Computed values

La2YCu3O6 (space group No. 12) by PBE+U (remark: doubtful) -> mh* (harmonic average over directions) 3.972 m_0
WMo2ReS8 (space group No. 44) by optB88-vdW -> atomic volume 18.2 Å³/atom
SnPbSe2 (space group No. 166), ε_biax = -3.6% in the (10-10) plane, all other strains zero by DFT (PBEsol) -> lowest optical phonon frequency at Γ (imaginary shown as negative) 64.44 cm^-1
Mn6PtAl2 (space group No. 189), pressure: 15 GPa by SCAN (remark: doubtful) -> N(E) within ~0.2 eV of EF 0.988 states/eV per atom
Cu2AlGaO4 (space group Imm2), -1% biaxial strain in the (001) plane by PET-OMat-S (machine-learned potential) -> atomic volume 10.7 Å³/atom
CaY (space group No. 221) by PET-MAD-S 1.6 (machine-learned potential) -> atomic volume 36.5 Å³/atom
Mg2GeSiN4 (space group Pc) by DFT (PBE) -> shortest bond length from Mg to its first coordination sphere 2.072 Å, d_max from Mg to its first coordination shell 2.126 Å
β-FeB (space group No. 62), ε_biax = +2.4% in the (100) plane, all other strains zero by DFT (PBE) -> mean nearest-neighbour distance 1.992 Å, shortest bond length from Fe to its first coordination sphere 2.162 Å, d_max from Fe to its first coordination shell 2.209 Å
CeY (space group No. 166) by DFT (PBE) -> net magnetic moment μ 0.41 μ_B/atom
ordered W0.5Mo0.5S2, two-dimensional crystal by PET-OMat-S+D3(BJ) (machine-learned potential) -> average two-dimensional elastic modulus E2D 128.2 N/m
CoNbS4, two-dimensional crystal, uniaxial ε = +1.5% along the shortest lattice translation by DFT (PBE) -> conduction band minimum below the vacuum level 5.23 eV
CsPbBr3 (space group No. 38) by DFT-LDA -> atomic volume 36.9 Å³/atom [expt.: CsPbBr3 (Pnma): volume = 39.83 Å³/atom (diffraction)]
Rb3CsCl3I (space group Pm-3m), +1% uniaxial strain along [110] by DFT-LDA -> electron effective mass 0.37 m_0
Al4P2BiSb (space group Pmm2), -2.4% uniaxial strain along [010] by DFT (PBEsol) -> lowest optical phonon frequency at Γ (imaginary shown as negative) 40.20 cm^-1
zinc-blende InP (space group No. 216), -2.25% uniaxial deformation along [110] by DFT (r2SCAN) -> energy difference ΔE with respect to the unstrained lattice 3.967 meV per atom, uniaxial stress σ (positive in tension) -2.191 GPa
Ba2H3NO6 (space group No. 189) by PBE+D3 -> formation energy from the elements -1.71 eV/atom